Relaxed structures from a DFT study of Ba on Bi's site in SrBi2Ta2O9 (Cmc21)

They can include metastable forms and reference structures, such as a clean host or a free molecule. Learned potentials proposed many of the starting structures, and made any amorphous part.

A periodic cell (BaBi35O162Sr18Ta36, charge -1), relaxed in r2SCAN:
252
Lattice="12.5713 8.3291 0 12.5713 -8.3291 0 0 0 -16.6749" pbc="T T T"
Ba 4.595 1.339 -16.559
Bi 7.551 -1.222 -16.318
Bi 17.615 -1.246 -16.344
Bi 20.115 1.538 -16.325
Bi 7.466 4.217 -16.333
Bi 17.601 4.309 -16.331
O 10.467 -2.697 -15.533
O 14.671 -2.678 -15.529
O 2.179 0.097 -15.513
O 23.03 0.076 -15.524
O 10.451 2.856 -15.522
O 14.668 2.86 -15.537
O 10.861 -5.497 -15.407
O 14.37 -5.499 -15.407
O 10.87 0.058 -15.405
O 14.27 0.063 -15.406
O 10.877 5.608 -15.409
O 14.275 5.614 -15.396
O 6.312 -2.739 -15.143
O 18.82 -2.71 -15.145
O 18.875 0.071 -15.134
O 18.838 2.843 -15.14
O 6.265 -0.046 -15.049
O 6.359 2.859 -15.016
O 12.566 -7.174 -14.11
O 12.575 -1.626 -14.089
O 8.631 -1.05 -14.124
O 16.52 -1.004 -14.116
O 21.191 1.762 -14.124
O 12.575 3.923 -14.088
O 16.526 4.51 -14.148
O 8.633 4.566 -14.084
Ta 10.471 -6.926 -14.018
Ta 14.673 -6.922 -13.968
Sr 12.57 -4.152 -14.002
Ta 10.469 -1.375 -14.017
Ta 14.672 -1.372 -14.012
Sr 12.568 1.401 -13.988
Ta 10.468 4.182 -14.016
Ta 14.681 4.173 -14.013
Sr 12.569 6.954 -13.98
O 3.93 1.758 -13.887
Bi 7.453 1.249 -13.653
Bi 17.613 -4.391 -13.597
Bi 7.539 -4.345 -13.556
Bi 20.109 -1.604 -13.564
Bi 5.089 -1.532 -13.598
Bi 17.6 1.194 -13.551
O 14.693 2.689 -12.754
O 10.463 -2.858 -12.75
O 14.683 -2.86 -12.747
O 2.064 -0.093 -12.729
O 23.036 -0.075 -12.744
O 10.458 2.701 -12.74
O 10.874 -5.606 -12.627
O 14.207 -5.596 -12.605
O 10.861 -0.05 -12.622
O 14.266 -0.055 -12.623
O 10.886 5.501 -12.626
O 14.287 5.491 -12.617
O 18.839 -2.888 -12.357
O 6.324 -2.85 -12.362
O 18.875 -0.101 -12.35
O 18.84 2.685 -12.356
O 6.244 -0.063 -12.328
O 6.3 2.681 -12.312
O 8.621 -4.555 -11.351
O 21.194 -1.782 -11.361
O 16.503 -4.572 -11.302
O 12.554 -3.905 -11.287
O 3.951 -1.765 -11.281
O 8.617 1.008 -11.262
O 16.52 0.992 -11.348
O 12.581 1.633 -11.307
O 12.56 7.175 -11.288
Sr 12.552 -6.961 -11.199
Ta 10.471 -4.172 -11.239
Ta 14.671 -4.176 -11.234
Sr 12.567 -1.391 -11.213
Ta 10.449 1.376 -11.239
Ta 14.671 1.378 -11.238
Sr 12.566 4.153 -11.212
Ta 10.467 6.925 -11.24
Ta 14.681 6.922 -11.226
Bi 7.545 -1.17 -10.792
Bi 17.608 -1.216 -10.784
Bi 5.022 1.564 -10.799
Bi 20.109 1.574 -10.774
Bi 7.527 4.324 -10.794
Bi 17.606 4.374 -10.781
O 10.432 -2.694 -9.967
O 14.685 -2.691 -9.97
O 2.111 0.079 -9.958
O 23.009 0.076 -9.966
O 10.465 2.857 -9.963
O 14.696 2.86 -9.973
O 10.862 -5.5 -9.847
O 14.251 -5.498 -9.839
O 10.886 0.053 -9.847
O 14.271 0.058 -9.844
O 10.861 5.604 -9.844
O 14.252 5.603 -9.841
O 6.314 -2.675 -9.577
O 18.848 -2.687 -9.58
O 6.266 0.096 -9.563
O 18.871 0.092 -9.575
O 6.297 2.865 -9.571
O 18.841 2.877 -9.575
O 8.622 -0.987 -8.56
O 16.522 -1 -8.561
O 21.186 1.775 -8.562
O 16.521 4.562 -8.576
O 12.56 -7.189 -8.529
Ta 10.463 -6.928 -8.461
Ta 14.671 -6.921 -8.46
O 12.57 -1.632 -8.533
Ta 10.465 -1.368 -8.466
Ta 14.674 -1.37 -8.465
O 3.941 1.787 -8.536
O 12.574 3.92 -8.525
Ta 10.464 4.179 -8.461
Ta 14.675 4.182 -8.465
O 8.618 4.549 -8.546
Sr 12.562 -4.15 -8.44
Sr 12.565 1.403 -8.444
Sr 12.568 6.951 -8.439
Bi 7.542 -4.34 -8.001
Bi 17.596 -4.345 -8.007
Bi 5.042 -1.557 -8.006
Bi 20.115 -1.575 -7.996
Bi 7.539 1.222 -8.017
Bi 17.606 1.204 -7.994
O 10.454 -2.852 -7.192
O 14.687 -2.854 -7.196
O 2.114 -0.072 -7.182
O 23.021 -0.077 -7.189
O 10.45 2.701 -7.188
O 14.697 2.697 -7.198
O 10.872 -5.606 -7.072
O 14.257 -5.604 -7.066
O 10.872 -0.05 -7.07
O 14.264 -0.053 -7.071
O 10.878 5.501 -7.069
O 14.275 5.499 -7.067
O 6.304 -2.869 -6.81
O 18.845 -2.871 -6.799
O 6.27 -0.075 -6.801
O 18.876 -0.095 -6.795
O 6.299 2.685 -6.812
O 18.847 2.684 -6.796
O 8.624 -4.551 -5.787
O 16.521 -4.542 -5.8
O 12.573 -3.922 -5.754
O 3.954 -1.773 -5.785
O 21.199 -1.769 -5.792
O 8.623 1.007 -5.785
O 16.519 1.001 -5.79
O 12.571 1.639 -5.764
O 12.575 7.189 -5.756
Sr 12.572 -6.948 -5.664
Ta 10.47 -4.176 -5.688
Ta 14.676 -4.169 -5.691
Sr 12.564 -1.397 -5.669
Ta 10.469 1.38 -5.686
Ta 14.671 1.38 -5.693
Sr 12.571 4.158 -5.665
Ta 10.476 6.93 -5.685
Ta 14.679 6.929 -5.686
Bi 7.569 -1.19 -5.222
Bi 17.611 -1.21 -5.21
Bi 5.052 1.562 -5.24
Bi 20.116 1.567 -5.213
Bi 7.557 4.344 -5.229
Bi 17.616 4.337 -5.228
O 10.465 -2.702 -4.418
O 14.685 -2.69 -4.419
O 2.125 0.073 -4.398
O 23.037 0.078 -4.411
O 10.461 2.858 -4.408
O 14.682 2.859 -4.42
O 10.877 -5.5 -4.295
O 14.287 -5.493 -4.289
O 10.873 0.061 -4.296
O 14.262 0.065 -4.297
O 10.883 5.611 -4.292
O 14.266 5.61 -4.292
O 6.319 2.861 -4.059
O 6.325 -2.687 -4.035
O 18.867 -2.68 -4.023
O 6.28 0.098 -4.035
O 18.871 0.1 -4.017
O 18.851 2.872 -4.019
O 8.63 -1.031 -3.062
O 12.584 -7.176 -2.976
O 12.561 -1.615 -2.998
O 16.517 -1.008 -3.004
O 21.201 1.761 -3.007
O 12.573 3.927 -2.971
O 16.527 4.53 -3.028
O 8.633 4.571 -3.019
Ta 10.481 -6.925 -2.904
Ta 14.683 -6.918 -2.913
Sr 12.571 -4.146 -2.885
Ta 10.471 -1.375 -2.913
Ta 14.662 -1.36 -2.916
Sr 12.561 1.404 -2.883
O 3.968 1.765 -2.947
Ta 10.475 4.185 -2.903
Ta 14.678 4.177 -2.913
Sr 12.578 6.959 -2.881
Bi 17.644 -4.286 -2.461
Bi 5.075 -1.584 -2.478
Bi 7.557 -4.352 -2.425
Bi 20.138 -1.554 -2.408
Bi 17.598 1.213 -2.428
Bi 7.544 1.251 -2.429
O 10.466 -2.853 -1.635
O 14.614 -2.826 -1.642
O 23.056 -0.074 -1.635
O 2.145 -0.037 -1.596
O 10.442 2.705 -1.629
O 14.679 2.706 -1.637
O 10.879 -5.603 -1.516
O 14.291 -5.601 -1.501
O 10.849 -0.051 -1.513
O 14.259 -0.042 -1.52
O 10.886 5.505 -1.51
O 14.293 5.51 -1.512
O 6.337 -0.153 -1.303
O 6.381 2.786 -1.312
O 6.295 -2.899 -1.248
O 18.838 -2.822 -1.228
O 18.876 -0.081 -1.232
O 18.853 2.672 -1.237
O 16.523 -4.383 -0.314
O 21.2 -1.725 -0.254
O 8.624 -4.549 -0.237
O 12.568 -3.935 -0.179
O 3.963 -1.713 -0.21
O 8.607 1.021 -0.192
O 16.516 1.023 -0.243
O 12.56 1.633 -0.203
O 12.594 7.2 -0.187
Sr 12.584 -6.936 -0.092
Ta 10.471 -4.174 -0.125
Ta 14.678 -4.142 -0.134
Sr 12.566 -1.395 -0.102
Ta 10.461 1.378 -0.121
Ta 14.669 1.378 -0.126
Sr 12.574 4.153 -0.098
Ta 10.465 6.931 -0.123
Ta 14.667 6.921 -0.113

A periodic cell (BaBi35O162Sr18Ta36, charge +1), relaxed in r2SCAN:
252
Lattice="12.5713 8.3291 0 12.5713 -8.3291 0 0 0 -16.6749" pbc="T T T"
Ba 4.461 1.216 -16.637
O 6.4 2.861 -16.439
Bi 7.803 4.588 -16.396
Bi 17.641 -1.27 -16.31
Bi 7.524 -1.235 -16.304
Bi 20.12 1.51 -16.318
Bi 17.599 4.27 -16.326
O 10.421 -2.697 -15.518
O 14.668 -2.691 -15.525
O 2.152 0.066 -15.496
O 23.069 0.092 -15.517
O 10.438 2.837 -15.53
O 14.661 2.841 -15.523
O 10.855 -5.495 -15.393
O 14.352 -5.518 -15.418
O 10.874 0.043 -15.396
O 14.269 0.047 -15.403
O 10.826 5.604 -15.42
O 14.258 5.591 -15.395
O 18.935 -2.697 -15.163
O 6.294 -2.776 -15.113
O 18.878 0.065 -15.107
O 18.833 2.818 -15.129
O 6.258 -0.052 -15.025
O 12.57 -7.174 -14.09
O 12.569 -1.644 -14.088
O 16.537 -1.043 -14.117
O 21.192 1.746 -14.117
O 12.547 3.925 -14.098
O 8.608 4.519 -14.124
O 16.514 4.495 -14.123
Ta 10.473 -6.928 -14.001
Ta 14.674 -6.931 -13.966
Sr 12.577 -4.167 -14.011
Ta 10.504 -1.388 -14.006
Ta 14.685 -1.378 -14.017
O 8.643 -0.989 -14.001
Sr 12.577 1.395 -13.995
O 3.931 1.798 -13.955
Ta 10.469 4.16 -14.012
Ta 14.674 4.161 -14.01
Sr 12.56 6.944 -13.974
Bi 7.524 -4.359 -13.563
Bi 5.075 -1.564 -13.591
Bi 20.093 -1.584 -13.506
Bi 7.591 1.061 -13.528
Bi 17.599 1.199 -13.542
Bi 17.475 -4.365 -13.364
O 14.69 -2.867 -12.762
O 10.485 -2.873 -12.738
O 2.079 -0.094 -12.719
O 23.025 -0.084 -12.737
O 10.459 2.687 -12.747
O 14.657 2.683 -12.745
O 10.883 -5.605 -12.61
O 14.213 -5.604 -12.608
O 10.911 -0.059 -12.622
O 14.274 -0.062 -12.624
O 10.848 5.49 -12.629
O 14.274 5.484 -12.619
O 6.299 2.661 -12.424
O 18.834 2.673 -12.351
O 6.32 -2.875 -12.341
O 18.783 -2.858 -12.304
O 6.282 -0.127 -12.287
O 18.86 -0.096 -12.323
O 16.51 -4.513 -11.433
O 8.629 0.959 -11.417
O 8.609 -4.546 -11.319
O 12.596 -3.899 -11.283
O 3.948 -1.784 -11.267
O 21.181 -1.792 -11.313
O 16.519 1.009 -11.331
O 12.56 1.622 -11.294
O 12.55 7.156 -11.297
Sr 12.564 -6.983 -11.197
Ta 10.442 -4.187 -11.231
Ta 14.597 -4.167 -11.226
Sr 12.568 -1.385 -11.206
Ta 10.48 1.365 -11.242
Ta 14.675 1.369 -11.232
Sr 12.561 4.15 -11.211
Ta 10.465 6.917 -11.229
Ta 14.682 6.907 -11.225
Bi 5.07 1.489 -10.756
Bi 20.096 1.545 -10.762
Bi 17.593 4.344 -10.774
Bi 7.558 -1.273 -10.735
Bi 17.595 -1.228 -10.743
Bi 7.55 4.338 -10.74
O 10.447 -2.705 -9.966
O 14.711 -2.694 -9.969
O 2.095 0.061 -9.952
O 23.022 0.073 -9.962
O 10.43 2.841 -9.971
O 14.68 2.85 -9.967
O 10.887 -5.5 -9.846
O 14.306 -5.498 -9.841
O 10.853 0.046 -9.844
O 14.268 0.049 -9.842
O 10.864 5.592 -9.843
O 14.245 5.588 -9.838
O 6.299 -2.709 -9.553
O 6.288 0.063 -9.554
O 18.873 0.079 -9.551
O 6.306 2.845 -9.584
O 18.831 2.853 -9.564
O 18.836 -2.697 -9.545
O 3.966 1.729 -8.569
O 21.194 1.776 -8.562
O 8.61 4.54 -8.575
O 16.515 4.542 -8.559
O 12.576 -7.182 -8.526
Ta 10.469 -6.935 -8.457
O 12.571 -1.643 -8.537
Ta 10.471 -1.384 -8.453
Ta 14.673 -1.376 -8.453
O 8.619 -1.026 -8.533
O 16.52 -1 -8.534
Ta 2.116 1.384 -8.451
O 12.555 3.904 -8.525
Ta 10.466 4.168 -8.457
Ta 14.668 4.172 -8.46
Sr 12.569 -4.168 -8.416
Sr 12.563 1.392 -8.437
Sr 12.565 6.945 -8.436
Bi 7.541 -4.362 -7.999
Bi 17.613 -4.367 -7.957
Bi 5.018 -1.579 -7.974
Bi 20.109 -1.584 -7.971
Bi 7.549 1.198 -7.957
Bi 17.598 1.204 -7.988
O 10.462 -2.866 -7.184
O 14.681 -2.862 -7.192
O 2.122 -0.083 -7.17
O 23.028 -0.083 -7.186
O 10.437 2.688 -7.189
O 14.683 2.689 -7.188
O 10.873 -5.614 -7.065
O 14.287 -5.612 -7.068
O 10.876 -0.061 -7.069
O 14.259 -0.06 -7.064
O 10.86 5.491 -7.068
O 14.263 5.49 -7.066
O 6.303 -2.883 -6.784
O 18.84 -2.881 -6.77
O 6.273 -0.118 -6.784
O 18.866 -0.099 -6.777
O 6.307 2.661 -6.761
O 18.841 2.676 -6.783
O 8.619 -4.573 -5.785
O 16.533 -4.533 -5.777
O 3.949 -1.803 -5.784
O 21.194 -1.781 -5.758
O 8.621 0.977 -5.785
O 16.515 0.999 -5.778
O 12.563 1.632 -5.757
O 12.576 7.179 -5.75
Sr 12.577 -6.956 -5.667
Ta 10.463 -4.187 -5.681
Ta 14.681 -4.178 -5.683
O 12.573 -3.937 -5.743
Sr 12.566 -1.408 -5.665
Ta 10.47 1.37 -5.677
Ta 14.666 1.372 -5.686
Sr 12.564 4.151 -5.66
Ta 10.471 6.922 -5.676
Ta 14.676 6.913 -5.677
Bi 7.544 -1.244 -5.263
Bi 17.593 -1.217 -5.228
Bi 20.115 1.554 -5.207
Bi 7.557 4.333 -5.16
Bi 17.612 4.297 -5.226
Bi 5.053 1.579 -5.124
O 10.434 -2.709 -4.41
O 14.687 -2.699 -4.413
O 2.132 0.053 -4.383
O 23.031 0.071 -4.407
O 14.671 2.846 -4.404
O 10.448 2.852 -4.405
O 10.872 -5.506 -4.288
O 14.294 -5.506 -4.29
O 10.872 0.055 -4.294
O 14.262 0.052 -4.291
O 10.893 5.602 -4.289
O 14.266 5.595 -4.285
O 6.318 -2.718 -4.025
O 18.855 -2.653 -4.012
O 6.298 0.053 -4.024
O 18.859 0.078 -4
O 18.842 2.844 -4.005
O 6.311 2.88 -3.935
O 12.584 -7.183 -2.994
O 12.547 -1.633 -3.015
O 8.642 -0.972 -3.003
O 16.521 -1.043 -2.978
O 21.191 1.73 -2.993
O 12.568 3.925 -2.954
O 16.523 4.517 -3.013
O 8.635 4.594 -3.025
Ta 10.481 -6.924 -2.906
Ta 14.662 -6.929 -2.908
Sr 12.573 -4.16 -2.883
Ta 10.508 -1.389 -2.903
Ta 14.668 -1.369 -2.91
Sr 12.566 1.402 -2.884
O 3.951 1.77 -2.92
Ta 10.469 4.18 -2.897
Ta 14.67 4.164 -2.907
Sr 12.574 6.949 -2.889
Bi 5.059 -1.644 -2.486
Bi 20.117 -1.458 -2.509
Bi 7.55 -4.381 -2.411
Bi 17.611 -4.209 -2.407
Bi 7.661 1.04 -2.435
Bi 17.576 1.208 -2.408
O 10.458 -2.857 -1.625
O 14.572 -2.827 -1.638
O 23.096 -0.067 -1.636
O 2.134 -0.038 -1.572
O 10.433 2.693 -1.627
O 14.679 2.701 -1.622
O 10.873 -5.604 -1.511
O 14.254 -5.61 -1.504
O 10.906 -0.061 -1.522
O 14.253 -0.046 -1.521
O 10.853 5.502 -1.497
O 14.282 5.505 -1.508
O 18.922 -2.813 -1.257
O 6.341 -0.213 -1.292
O 6.278 -2.935 -1.232
O 18.864 -0.089 -1.233
O 6.368 2.723 -1.23
O 18.837 2.652 -1.218
O 16.487 -4.405 -0.377
O 8.655 0.886 -0.264
O 8.614 -4.574 -0.23
O 12.551 -3.936 -0.159
O 3.952 -1.722 -0.195
O 21.198 -1.588 -0.244
O 16.516 1.002 -0.232
O 12.559 1.622 -0.194
O 12.582 7.185 -0.18
Sr 12.58 -6.938 -0.082
Ta 10.457 -4.183 -0.114
Ta 14.655 -4.155 -0.132
Sr 12.577 -1.406 -0.097
Ta 23.08 -1.364 -0.122
Ta 10.482 1.359 -0.121
Ta 14.671 1.366 -0.122
Sr 12.555 4.14 -0.098
Ta 14.66 6.89 -0.108

A periodic cell (BaBi35O162Sr18Ta36, charge +3), relaxed in r2SCAN with forces of up to 0.11 eV/Å left:
252
Lattice="12.5713 8.3291 0 12.5713 -8.3291 0 0 0 -16.6749" pbc="T T T"
O 17.836 -4.821 -16.552
Ba 4.407 1.022 -16.629
Bi 7.678 4.647 -16.443
Bi 7.535 -1.229 -16.283
Bi 17.579 -1.201 -16.33
Bi 20.092 1.517 -16.319
Bi 17.588 4.289 -16.324
O 10.479 -2.718 -15.523
O 14.66 -2.686 -15.525
O 2.116 0.041 -15.493
O 23.031 0.068 -15.523
O 10.466 2.838 -15.535
O 14.663 2.841 -15.522
O 10.874 -5.49 -15.422
O 14.439 -5.51 -15.428
O 10.857 0.037 -15.401
O 14.282 0.049 -15.402
O 10.898 5.598 -15.42
O 14.22 5.576 -15.399
O 18.89 -2.627 -15.193
O 6.293 -2.752 -15.119
O 18.859 0.101 -15.117
O 18.822 2.838 -15.127
O 6.275 -0.017 -15.043
O 8.623 4.573 -14.236
O 12.57 -7.151 -14.126
O 12.575 -1.637 -14.087
O 16.534 -1.034 -14.149
O 21.199 1.765 -14.133
O 12.549 3.906 -14.064
O 16.504 4.519 -14.134
Ta 10.473 -6.93 -14.015
Sr 12.558 -4.172 -13.977
Ta 10.507 -1.395 -14.007
Ta 14.683 -1.375 -14.006
O 8.638 -1.026 -14.03
Ta 2.111 1.377 -13.955
Sr 12.572 1.39 -14
O 3.94 1.743 -13.958
Ta 10.468 4.164 -14.024
Ta 14.666 4.155 -14.002
Sr 12.566 6.949 -13.956
Bi 7.522 -4.355 -13.567
Bi 5.069 -1.567 -13.572
Bi 20.08 -1.56 -13.52
Bi 7.615 1.05 -13.485
Bi 17.592 1.221 -13.541
Bi 17.466 -4.369 -13.327
O 14.701 -2.871 -12.76
O 10.41 2.692 -12.751
O 10.489 -2.875 -12.736
O 2.067 -0.1 -12.71
O 23.041 -0.072 -12.74
O 14.678 2.676 -12.743
O 10.874 -5.606 -12.619
O 14.225 -5.61 -12.614
O 10.897 -0.063 -12.631
O 14.277 -0.064 -12.617
O 10.83 5.492 -12.633
O 14.277 5.483 -12.617
O 6.311 2.653 -12.414
O 18.837 2.673 -12.354
O 6.307 -2.887 -12.344
O 18.794 -2.863 -12.32
O 6.287 -0.14 -12.285
O 18.851 -0.089 -12.334
O 16.512 -4.524 -11.407
O 8.63 0.94 -11.398
O 8.602 -4.545 -11.316
O 12.6 -3.909 -11.295
O 3.95 -1.787 -11.275
O 21.173 -1.773 -11.324
O 16.522 1.008 -11.312
O 12.549 1.623 -11.309
O 12.548 7.145 -11.294
Sr 12.559 -6.988 -11.196
Ta 10.435 -4.195 -11.233
Ta 14.593 -4.172 -11.218
Sr 12.561 -1.39 -11.202
Ta 10.486 1.368 -11.241
Ta 14.679 1.365 -11.23
Sr 12.555 4.153 -11.217
Ta 10.461 6.917 -11.233
Ta 14.679 6.898 -11.218
Bi 17.59 -1.22 -10.754
Bi 20.107 1.547 -10.779
Bi 17.587 4.339 -10.779
Bi 7.563 -1.285 -10.736
Bi 5.07 1.482 -10.749
Bi 7.559 4.342 -10.745
O 10.451 -2.714 -9.963
O 14.712 -2.701 -9.964
O 23.021 0.067 -9.958
O 10.423 2.836 -9.969
O 14.671 2.844 -9.965
O 10.885 -5.505 -9.852
O 2.092 0.054 -9.948
O 14.302 -5.507 -9.841
O 10.85 0.041 -9.845
O 14.262 0.045 -9.843
O 10.849 5.588 -9.849
O 14.248 5.582 -9.838
O 6.295 -2.718 -9.556
O 18.841 -2.693 -9.557
O 6.294 0.058 -9.557
O 18.878 0.081 -9.567
O 6.316 2.847 -9.588
O 18.833 2.845 -9.57
O 3.969 1.723 -8.573
O 21.192 1.782 -8.569
O 8.608 4.539 -8.57
O 16.515 4.534 -8.56
O 12.573 -7.18 -8.516
Ta 10.465 -6.935 -8.46
O 12.574 -1.649 -8.536
Ta 10.475 -1.389 -8.455
Ta 14.675 -1.379 -8.456
O 8.62 -1.038 -8.526
O 16.523 -0.999 -8.542
Ta 2.119 1.379 -8.453
O 12.551 3.904 -8.524
Ta 10.467 4.162 -8.457
Ta 14.67 4.164 -8.464
Sr 12.567 -4.175 -8.416
Sr 12.565 1.387 -8.44
Sr 12.56 6.943 -8.444
Bi 7.546 -4.355 -8.021
Bi 17.638 -4.367 -7.976
Bi 5.018 -1.574 -7.999
Bi 20.129 -1.573 -8.014
Bi 7.563 1.198 -7.98
Bi 17.608 1.231 -8.04
O 10.468 -2.863 -7.172
O 14.684 -2.859 -7.178
O 2.124 -0.082 -7.166
O 23.009 -0.076 -7.178
O 10.444 2.685 -7.181
O 14.693 2.683 -7.188
O 10.864 -5.613 -7.066
O 14.298 -5.612 -7.066
O 10.888 -0.065 -7.072
O 14.265 -0.066 -7.066
O 10.848 5.492 -7.073
O 14.263 5.484 -7.071
O 6.302 -2.873 -6.792
O 18.866 -2.868 -6.806
O 6.291 -0.129 -6.811
O 18.886 -0.072 -6.817
O 6.341 2.677 -6.779
O 18.838 2.692 -6.799
O 8.613 -4.569 -5.777
O 3.95 -1.796 -5.776
O 8.634 0.956 -5.785
O 16.526 0.978 -5.784
O 12.563 7.169 -5.774
Sr 12.574 -6.96 -5.671
O 16.542 -4.526 -5.734
Ta 10.463 -4.194 -5.683
Ta 14.685 -4.188 -5.686
O 12.568 -3.948 -5.728
O 21.196 -1.789 -5.75
Sr 12.582 -1.422 -5.675
Ta 10.48 1.356 -5.681
Ta 14.669 1.365 -5.695
O 12.583 1.619 -5.75
Sr 12.561 4.141 -5.67
Ta 10.482 6.921 -5.682
Ta 14.671 6.897 -5.692
Bi 7.544 -1.255 -5.326
Bi 17.589 -1.14 -5.32
Bi 17.594 4.306 -5.261
Bi 7.603 4.351 -5.251
Bi 20.127 1.584 -5.242
Bi 5.055 1.574 -5.148
O 10.428 -2.722 -4.389
O 14.664 -2.725 -4.392
O 2.058 0.023 -4.377
O 23.065 0.061 -4.385
O 10.456 2.831 -4.403
O 14.698 2.83 -4.406
O 10.867 -5.519 -4.288
O 14.288 -5.524 -4.288
O 10.905 0.03 -4.297
O 14.283 0.03 -4.29
O 10.897 5.591 -4.301
O 14.26 5.581 -4.298
O 18.882 -2.637 -4.081
O 6.328 0.058 -4.063
O 6.318 -2.728 -4.04
O 18.87 0.083 -4.032
O 18.834 2.85 -4.02
O 6.282 2.955 -3.964
O 12.559 -1.655 -2.955
O 16.557 -1.082 -3.006
O 8.659 -0.923 -2.977
O 3.969 1.666 -3.048
O 21.185 1.745 -3.012
O 12.583 3.905 -2.974
O 16.518 4.533 -3.019
O 8.644 4.599 -3.043
O 12.58 -7.148 -2.899
Ta 10.463 -6.928 -2.899
Sr 12.578 -4.185 -2.926
Ta 10.541 -1.398 -2.904
Ta 14.709 -1.37 -2.913
Ta 2.118 1.374 -2.926
Sr 12.58 1.394 -2.883
Ta 10.467 4.175 -2.909
Ta 14.66 4.15 -2.923
Sr 12.575 6.955 -2.916
Bi 17.605 -4.002 -2.736
Bi 20.135 -1.418 -2.576
Bi 7.507 -4.36 -2.462
Bi 5.036 -1.678 -2.523
Bi 7.655 0.959 -2.471
Bi 17.599 1.228 -2.421
O 10.471 -2.861 -1.607
O 14.716 -2.859 -1.631
O 23.003 -0.076 -1.62
O 2.15 -0.045 -1.56
O 10.444 2.695 -1.625
O 14.683 2.698 -1.622
O 10.851 -5.586 -1.498
O 14.437 -5.607 -1.478
O 10.889 -0.056 -1.518
O 14.291 -0.067 -1.517
O 10.887 5.494 -1.514
O 14.264 5.497 -1.517
O 18.912 -2.777 -1.403
O 6.257 -2.935 -1.254
O 6.327 -0.22 -1.301
O 18.904 -0.059 -1.246
O 18.832 2.669 -1.233
O 5.841 2.907 -1.103
O 16.71 -4.03 -0.271
O 8.558 -4.517 -0.175
O 12.632 -3.949 -0.189
O 21.206 -1.802 -0.215
O 3.932 -1.742 -0.184
O 8.624 0.934 -0.245
O 16.531 1.023 -0.234
O 12.572 1.591 -0.199
O 12.556 7.198 -0.214
Sr 12.591 -6.949 -0.104
Ta 10.369 -4.196 -0.121
Ta 14.531 -4.135 -0.122
Sr 12.56 -1.362 -0.09
Ta 10.466 1.363 -0.125
Ta 14.673 1.37 -0.119
Sr 12.559 4.103 -0.108
Ta 10.541 6.935 -0.122
Ta 14.636 6.854 -0.114
